DFT results

PBEsol run on NiLaO2 (P4/mmm) finished: lattice parameter a = 3.882 angstrom, c-axis lattice parameter = 3.357 angstrom, D_calc = 7.538 g/cc, average nearest-neighbor distance = 2.097 angstrom [experiment: a = 3.958, c = 3.363 Å (infinite-layer tetragonal, 300 K, powder XRD)]
r2SCAN+D3(BJ) run on C18H16S2 (P21/c), at 4.5 GPa finished: lattice parameter a = 11.76 angstrom, b-axis lattice constant = 7.203 angstrom, c-axis lattice parameter = 7.345 angstrom, D_calc = 1.694 g/cc, average nearest-neighbor distance = 1.186 angstrom, d_min(H–first shell) = 1.075 angstrom
r²SCAN run on Sc3S4 (C2/m) finished: lattice parameter a = 12.23 angstrom, b-axis lattice constant = 3.685 angstrom, c-axis lattice parameter = 6.409 angstrom, D_calc = 3.086 g/cc, average nearest-neighbor distance = 2.564 angstrom, angle between the a and c axes of the conventional cell = 101.3 degrees
PBEsol run on GaBN2 (P3m1) finished: lattice parameter a = 2.873 angstrom, c-axis lattice parameter = 4.784 angstrom, D_calc = 5.269 g/cc, average nearest-neighbor distance = 1.651 angstrom
HSE06 run on Zr3PtS6Se2 (R-3m), -0.8% uniaxial strain parallel to [0001] finished: lattice parameter a = 7.511 angstrom, c-axis lattice parameter = 17.10 angstrom, D_calc = 4.883 g/cc, average nearest-neighbor distance = 2.501 angstrom, d_min(Se–first shell) = 2.680 angstrom, maximum distance from Se to its first-shell neighbors = 2.680 angstrom
r²SCAN run on Nb3Ni2 (P63/mmc) finished: lattice parameter a = 3.803 angstrom, c-axis lattice parameter = 13.14 angstrom, D_calc = 7.992 g/cc, average nearest-neighbor distance = 2.485 angstrom, d_min(Ni–first shell) = 2.456 angstrom, maximum distance from Ni to its first-shell neighbors = 2.515 angstrom
r²SCAN run on Ag4Ge2S4TeSe (Cm) finished: lattice parameter a = 7.177 angstrom, b-axis lattice constant = 11.96 angstrom, c-axis lattice parameter = 6.804 angstrom, D_calc = 5.183 g/cc, average nearest-neighbor distance = 2.361 angstrom, angle between the a and c axes of the conventional cell = 91.47 degrees
r²SCAN run on V2NbGa2 (P4/mbm) finished: lattice parameter a = 6.782 angstrom, c-axis lattice parameter = 3.237 angstrom, D_calc = 7.457 g/cc, average nearest-neighbor distance = 2.505 angstrom, d_min(Nb–first shell) = 2.675 angstrom, maximum distance from Nb to its first-shell neighbors = 3.237 angstrom
r²SCAN run on Zr2Ti4GeAs2 (Amm2), +1% biaxial strain in the (001) plane finished: lattice parameter a = 3.731 angstrom, b-axis lattice constant = 12.42 angstrom, c-axis lattice parameter = 6.972 angstrom, D_calc = 6.129 g/cc, average nearest-neighbor distance = 2.659 angstrom, d_min(Ge–first shell) = 2.518 angstrom
HSE06+D3 run on C4H5ClN2O4 (P21/c), at 1.5 GPa finished: lattice parameter a = 5.080 angstrom, b-axis lattice constant = 8.424 angstrom, c-axis lattice parameter = 14.84 angstrom, D_calc = 1.973 g/cc, average nearest-neighbor distance = 1.196 angstrom, d_min(Cl–first shell) = 1.426 angstrom [experiment: C4H5ClN2O4 (P21/c): a = 5.276, b = 8.627 Å (294 K, diffraction, on the paper's own axes)]
PBEsol run on CsO4Cl (P42/nmc) finished: lattice parameter a = 5.533 angstrom, c-axis lattice parameter = 7.726 angstrom, D_calc = 3.262 g/cc, average nearest-neighbor distance = 1.757 angstrom [experiment: CsO4Cl (orthorhombic, Pnma): density 3.327 g/cm³ (277 K)]
HSE06 run on RbCdInI4Br2 (C2), +1.5% biaxial strain in the (001) plane finished: lattice parameter a = 7.433 angstrom, b-axis lattice constant = 13.38 angstrom, c-axis lattice parameter = 7.945 angstrom, D_calc = 4.132 g/cc, average nearest-neighbor distance = 2.911 angstrom, d_min(I–first shell) = 2.921 angstrom
HSE06 run on Mg4KPAs2 (P4/mmm), at 1 GPa finished: lattice parameter a = 4.357 angstrom, c-axis lattice parameter = 10.11 angstrom, D_calc = 2.746 g/cc, average nearest-neighbor distance = 2.738 angstrom, d_min(Mg–first shell) = 2.582 angstrom, maximum distance from Mg to its first-shell neighbors = 2.714 angstrom
HSE06 run on Ag2SbGaTe4 (C2) finished: lattice parameter a = 9.192 angstrom, b-axis lattice constant = 12.94 angstrom, c-axis lattice parameter = 6.501 angstrom, D_calc = 5.578 g/cc, average nearest-neighbor distance = 2.730 angstrom, angle between the a and c axes of the conventional cell = 135.0 degrees
HSE06+D3 run on CBr3F3Ge (C2/m), at 2 GPa finished: lattice parameter a = 11.89 angstrom, b-axis lattice constant = 9.038 angstrom, c-axis lattice parameter = 6.414 angstrom, D_calc = 3.675 g/cc, average nearest-neighbor distance = 1.766 angstrom, d_min(C–first shell) = 1.338 angstrom
r²SCAN run on Cd3MnTe4 (R3m), no spin finished: lattice parameter a = 4.467 angstrom, c-axis lattice parameter = 44.59 angstrom, D_calc = 5.836 g/cc, average nearest-neighbor distance = 2.710 angstrom